crystal & space group & system & measured & method & volume [Å³/atom] \\
\hline
TaP & P-6m2 & -1.2% biaxial strain in the (0001) plane & - & PET-OMat-S (machine-learned potential) & 15.7 \\
LuF3 & P-3m1 & at 12 GPa & - & r²SCAN+D4 & 12.0 \\
Fe$_3$Pt$_2$Mn & P4/mmm & - & - & DFT (PBEsol) & 13.0 \\
Ga$_4$PAs$_2$Sb & I$\bar{4}$2m & - & - & PBE+D3 & 24.1 \\
HfVN$_2$ & P$\bar{3}$m1 & - & - & DFT (PBE) & 10.7 \\
Sc$_5$InN$_6$ & C2/m & - & - & DFT (PBEsol) & 11.4 \\
PbHgTe$_2$ & R$\bar{3}$m & at a pressure of 1 GPa & - & vdW-DF-cx & 30.1 \\
potassium hexachloromolybdate(IV) (K$_2$MoCl$_6$) & Fm$\bar{3}$m & - & volume 26.55 Å³/atom (diffraction) & MACE-MPA-0 (machine-learned potential) & 29.2 \\
BiSbS$_2$I$_2$ & Pmn2$_1$ & uniaxially strained by +1% along [100] & - & PBE+D3(BJ) & 29.4 \\
arsenic triselenide (As$_2$Se$_3$) & C2/m & +4.5% (100) biaxial strain & unstrained As2Se3 (C2/m): volume 23.13 Å³/atom (diffraction) & MACE-MPA-0+D3(BJ) (machine-learned potential) & 25.7 \\
Fe$_4$CoPdNi$_2$ & Amm2 & - & - & EAM (force field) & 12.0 \\
InAlP$_2$ & P$\bar{4}$m2 & uniaxially strained by +1% along [001] & - & GFN1-xTB (tight binding) & 23.8 \\